{"compound": "PdCuSn2", "space_group": "P-3m1, trigonal", "method": "SevenNet-0 (machine-learned potential)", "G_H [GPa]": 15.37, "Hill Young's modulus E_H [GPa]": 43.61, "elastic stiffness constant C11 [GPa]": 100.0, "elastic stiffness constant C12 [GPa]": 89.05, "elastic stiffness constant C13 [GPa]": 73.67, "elastic stiffness constant C33 [GPa]": 136.8}
{"compound": "TaTi3Zn2Si2", "space_group": "Cmcm, orthorhombic", "method": "PET-MAD-S 1.6 (machine-learned potential)", "G_H [GPa]": 53.99, "Hill Young's modulus E_H [GPa]": 143.0, "maximum zone-centre phonon frequency ω_max of the modelled cell [1/cm]": 377.5, "ΔE relative to the Fmm2 configuration [meV atom⁻¹]": -15.00}
{"compound": "C", "space_group": "Fd-3m, cubic", "method": "LDA", "G_H [GPa]": 528.3, "Hill Young's modulus E_H [GPa]": 1138, "elastic stiffness constant C11 [GPa]": 1058, "elastic stiffness constant C12 [GPa]": 144.0, "elastic stiffness constant C44 [GPa]": 581.9, "measured": "shear modulus 536 GPa (diamond, isotropic-solid value), Young's modulus 1140 GPa (diamond, indenter), C11 1040 GPa (diamond), C12 124 GPa (diamond, single crystal, 298 K), C44 566 GPa (diamond, single crystal, 298 K)"}
{"compound": "BeSeO4", "space_group": "I-4", "method": "PBEsol", "G_H [GPa]": 26.34, "Hill Young's modulus E_H [GPa]": 61.31, "elastic stiffness constant C11 [GPa]": 69.76, "elastic stiffness constant C12 [GPa]": -11.47, "elastic stiffness constant C13 [GPa]": 25.42}
{"compound": "Y2ScInN4", "space_group": "R3m, rhombohedral", "method": "PET-OMat-S (machine-learned potential)", "G_H [GPa]": 93.96, "Hill Young's modulus E_H [GPa]": 236.1, "elastic stiffness constant C11 [GPa]": 310.8, "elastic stiffness constant C12 [GPa]": 99.33, "elastic stiffness constant C13 [GPa]": 81.54, "elastic stiffness constant C33 [GPa]": 308.6}
{"compound": "Pb2GeSn", "space_group": "Pmm2, orthorhombic", "method": "PET-MAD-S 1.6 (machine-learned potential)", "G_H [GPa]": 16.80, "Hill Young's modulus E_H [GPa]": 44.30, "Hill-averaged Poisson ratio": 0.318, "longitudinal sound speed in the polycrystalline material [km s⁻¹]": 2.967, "polycrystalline transverse sound velocity [km s⁻¹]": 1.533, "Θ_D (elastic) [K]": 155.9}
{"compound": "AlIn3NSb3", "space_group": "R3m, rhombohedral", "method": "PET-OMat-S+D3(BJ) (machine-learned potential)", "remark": "doubtful: the cell is unstable against strain in DFT", "G_H [GPa]": 16.38, "Hill Young's modulus E_H [GPa]": 44.24, "elastic stiffness constant C11 [GPa]": 72.50, "elastic stiffness constant C12 [GPa]": 29.66, "elastic stiffness constant C13 [GPa]": 37.83, "elastic stiffness constant C33 [GPa]": 93.46}
{"compound": "cubic perovskite PbTiO3", "method": "PW91", "G_H [GPa]": 91.98, "Hill Young's modulus E_H [GPa]": 234.8, "elastic stiffness constant C11 [GPa]": 286.7, "elastic stiffness constant C12 [GPa]": 119.3, "elastic stiffness constant C44 [GPa]": 97.96, "measured": "C11 234 GPa (cubic paraelectric, 783 K), C44 62 GPa (cubic paraelectric, 783 K); PbTiO3 (P4mm): Young's modulus 81 GPa (298 K)"}
{"compound": "Li3AgO3", "space_group": "P42/mnm, tetragonal", "method": "LDA+U", "G_H [GPa]": 32.64, "Hill Young's modulus E_H [GPa]": 85.98, "elastic stiffness constant C11 [GPa]": 111.3, "elastic stiffness constant C12 [GPa]": 47.34, "elastic stiffness constant C13 [GPa]": 66.28}
{"compound": "Sr2BiH", "space_group": "P4/mmm, tetragonal", "method": "PET-MAD-S 1.6 (machine-learned potential)", "G_H [GPa]": 25.01, "Hill Young's modulus E_H [GPa]": 59.12, "elastic stiffness constant C11 [GPa]": 57.59, "elastic stiffness constant C12 [GPa]": 20.39, "elastic stiffness constant C13 [GPa]": 12.45, "elastic stiffness constant C33 [GPa]": 73.35}
{"compound": "NaYF4", "space_group": "R-3m, rhombohedral", "method": "PET-MAD-S 1.6+D3(BJ) (machine-learned potential)", "G_H [GPa]": 38.46, "Hill Young's modulus E_H [GPa]": 95.12, "elastic stiffness constant C11 [GPa]": 146.8, "elastic stiffness constant C12 [GPa]": 47.30, "elastic stiffness constant C13 [GPa]": 27.80, "elastic stiffness constant C33 [GPa]": 76.47}
{"compound": "NbTa3Si4", "space_group": "Pmm2", "method": "PET-OMAD-S (machine-learned potential)", "G_H [GPa]": 59.36, "Hill Young's modulus E_H [GPa]": 160.3}
{"compound": "HfGeO4", "space_group": "Pc, monoclinic", "method": "MACE-MPA-0 (machine-learned potential)", "G_H [GPa]": 83.68, "Hill Young's modulus E_H [GPa]": 218.0, "Hill-averaged Poisson ratio": 0.302, "longitudinal sound speed in the polycrystalline material [km s⁻¹]": 6.023, "polycrystalline transverse sound velocity [km s⁻¹]": 3.206, "Θ_D (elastic) [K]": 483.8}
{"compound": "Zr4S5Se3", "space_group": "Cm", "method": "MACE-MPA-0 (machine-learned potential)", "G_H [GPa]": 18.54, "Hill Young's modulus E_H [GPa]": 45.78, "Hill-averaged Poisson ratio": 0.235, "longitudinal sound speed in the polycrystalline material [km s⁻¹]": 3.599, "polycrystalline transverse sound velocity [km s⁻¹]": 2.119, "Θ_D (elastic) [K]": 237.4}
{"compound": "Ti4InAl3", "space_group": "Cmmm, orthorhombic", "method": "PET-OMAD-S (machine-learned potential)", "G_H [GPa]": 62.30, "Hill Young's modulus E_H [GPa]": 157.0, "Hill-averaged Poisson ratio": 0.260, "longitudinal sound speed in the polycrystalline material [km s⁻¹]": 6.269, "polycrystalline transverse sound velocity [km s⁻¹]": 3.569, "Θ_D (elastic) [K]": 464.6}
{"compound": "Mn3Fe3Si2", "space_group": "P-6m2, hexagonal", "method": "PET-OMat-S (machine-learned potential)", "G_H [GPa]": 67.17, "Hill Young's modulus E_H [GPa]": 177.4, "elastic stiffness constant C11 [GPa]": 278.1, "elastic stiffness constant C12 [GPa]": 149.7, "elastic stiffness constant C13 [GPa]": 76.86, "elastic stiffness constant C33 [GPa]": 323.8}
{"compound": "anti-Ruddlesden-Popper Sr4Sb2O", "space_group": "I4/mmm, tetragonal", "method": "SevenNet-l3i5 (machine-learned potential)", "G_H [GPa]": 18.42, "Hill Young's modulus E_H [GPa]": 47.51, "elastic stiffness constant C11 [GPa]": 65.35, "elastic stiffness constant C12 [GPa]": 26.48, "elastic stiffness constant C13 [GPa]": 23.76, "elastic stiffness constant C33 [GPa]": 60.44}
{"compound": "HfTa2Nb2N5", "space_group": "R-3m, rhombohedral", "method": "PET-OMat-S (machine-learned potential)", "G_H [GPa]": 70.28, "Hill Young's modulus E_H [GPa]": 194.7, "elastic stiffness constant C11 [GPa]": 384.4, "elastic stiffness constant C12 [GPa]": 210.7, "elastic stiffness constant C13 [GPa]": 262.4, "elastic stiffness constant C33 [GPa]": 304.6}
{"compound": "wurtzite GaP", "method": "PBEsol", "G_H [GPa]": 52.30, "Hill Young's modulus E_H [GPa]": 130.1, "elastic stiffness constant C11 [GPa]": 161.3, "elastic stiffness constant C12 [GPa]": 53.78, "elastic stiffness constant C13 [GPa]": 35.98, "measured": "GaP (F-43m): shear modulus 56.5 GPa, Young's modulus 142 GPa"}
{"compound": "ZrNbSi2", "space_group": "Pmmm, orthorhombic", "method": "PET-OMAD-S (machine-learned potential)", "G_H [GPa]": 51.79, "Hill Young's modulus E_H [GPa]": 139.3, "Hill-averaged Poisson ratio": 0.345, "longitudinal sound speed in the polycrystalline material [km s⁻¹]": 6.004, "polycrystalline transverse sound velocity [km s⁻¹]": 2.923, "Θ_D (elastic) [K]": 384.4}
{"compound": "In2GaAlP4", "space_group": "P3m1, trigonal", "system": "cell parameters taken from In2GaAlAs4", "method": "PET-OMat-S (machine-learned potential)", "G_H [GPa]": 33.69, "Hill Young's modulus E_H [GPa]": 76.89, "elastic stiffness constant C11 [GPa]": 82.17, "elastic stiffness constant C12 [GPa]": 15.74, "elastic stiffness constant C13 [GPa]": 7.89, "elastic stiffness constant C33 [GPa]": 94.21}
{"compound": "TiSiO4", "space_group": "Cmmm", "system": "on the lattice of SnSiO4", "method": "LDA", "G_H [GPa]": 128.4, "Hill Young's modulus E_H [GPa]": 312.3, "Hill-averaged Poisson ratio": 0.216, "longitudinal sound speed in the polycrystalline material [km s⁻¹]": 9.463, "polycrystalline transverse sound velocity [km s⁻¹]": 5.697}
{"compound": "CdZnSSe", "space_group": "P3m1, trigonal", "method": "PBEsol", "G_H [GPa]": 21.41, "Hill Young's modulus E_H [GPa]": 57.66, "elastic stiffness constant C11 [GPa]": 91.20, "elastic stiffness constant C12 [GPa]": 49.68, "elastic stiffness constant C13 [GPa]": 42.75}
{"compound": "Hg2SSe", "space_group": "P3m1, trigonal", "method": "PET-MAD-S 1.6 (machine-learned potential)", "G_H [GPa]": 13.34, "Hill Young's modulus E_H [GPa]": 36.72, "elastic stiffness constant C11 [GPa]": 67.89, "elastic stiffness constant C12 [GPa]": 43.69, "elastic stiffness constant C13 [GPa]": 35.69, "elastic stiffness constant C33 [GPa]": 79.90}
{"compound": "Nb6PtAl", "space_group": "Pm-3", "method": "PET-OMat-S (machine-learned potential)", "G_H [GPa]": 60.67, "Hill Young's modulus E_H [GPa]": 161.7, "elastic stiffness constant C11 [GPa]": 273.6, "elastic stiffness constant C12 [GPa]": 104.7, "elastic stiffness constant C44 [GPa]": 48.52}
{"compound": "GaAlSb2", "space_group": "P-4m2, tetragonal", "method": "PET-OMAD-S (machine-learned potential)", "G_H [GPa]": 27.83, "Hill Young's modulus E_H [GPa]": 69.99, "elastic stiffness constant C11 [GPa]": 90.65, "elastic stiffness constant C12 [GPa]": 17.57, "elastic stiffness constant C13 [GPa]": 35.63, "elastic stiffness constant C33 [GPa]": 73.45}
{"compound": "TiMo3Se8", "space_group": "P-6m2, hexagonal", "method": "rVV10", "G_H [GPa]": 26.07, "Hill Young's modulus E_H [GPa]": 66.16, "elastic stiffness constant C11 [GPa]": 146.8, "elastic stiffness constant C12 [GPa]": 45.11, "elastic stiffness constant C13 [GPa]": 13.55, "elastic stiffness constant C33 [GPa]": 54.03}
{"compound": "fluorite-type SnO2", "method": "PET-OMat-S (machine-learned potential)", "G_H [GPa]": 44.00, "Hill Young's modulus E_H [GPa]": 121.8, "elastic stiffness constant C11 [GPa]": 433.6, "elastic stiffness constant C12 [GPa]": 45.90, "elastic stiffness constant C44 [GPa]": 4.67, "Hill-averaged Poisson ratio": 0.384, "measured": "SnO2 (P42/mnm): shear modulus 101.8 GPa (single crystal, average of measured elastic constants), Young's modulus 230 GPa (typical, dense ceramic), Poisson's ratio 0.291 (polycrystal, 293 K)"}
{"compound": "Sr3PBi", "space_group": "Pm-3m, cubic", "method": "r²SCAN+SOC", "G_H [GPa]": 23.31, "Hill Young's modulus E_H [GPa]": 56.36, "elastic stiffness constant C11 [GPa]": 84.93, "elastic stiffness constant C12 [GPa]": 5.94, "elastic stiffness constant C44 [GPa]": 16.14, "Hill-averaged Poisson ratio": 0.209}
{"compound": "Li2PbWO6", "space_group": "P4/m, tetragonal", "method": "PBEsol", "G_H [GPa]": 59.44, "Hill Young's modulus E_H [GPa]": 154.8, "elastic stiffness constant C11 [GPa]": 189.8, "elastic stiffness constant C12 [GPa]": 105.4, "elastic stiffness constant C13 [GPa]": 53.72}
{"compound": "4H-Ag", "space_group": "P63/mmc", "system": "started as P63/mmc", "method": "PET-OMAD-S (machine-learned potential)", "G_H [GPa]": 44.45, "Hill Young's modulus E_H [GPa]": 117.9, "energy relative to fcc [meV atom⁻¹]": 3.52, "Hill-averaged Poisson ratio": 0.326, "longitudinal sound speed in the polycrystalline material [km s⁻¹]": 3.998, "polycrystalline transverse sound velocity [km s⁻¹]": 2.031, "measured": "Ag (Fm-3m): shear modulus 29 GPa (polycrystal, cast block, average over directions, torsion), Young's modulus 81 GPa, longitudinal speed of sound 3.7 km/s (isotropic material), transverse speed of sound 1.677 km/s (298 K); Ag (fcc, Fm-3m): Poisson's ratio 0.38"}
{"compound": "Al5PAs4", "space_group": "Cm, monoclinic", "method": "MACE-MPA-0 (machine-learned potential)", "G_H [GPa]": 36.67, "Hill Young's modulus E_H [GPa]": 96.44, "Hill-averaged Poisson ratio": 0.315, "Vickers hardness predicted by an empirical model [GPa]": 5.537, "longitudinal sound speed in the polycrystalline material [km s⁻¹]": 6.329, "polycrystalline transverse sound velocity [km s⁻¹]": 3.289}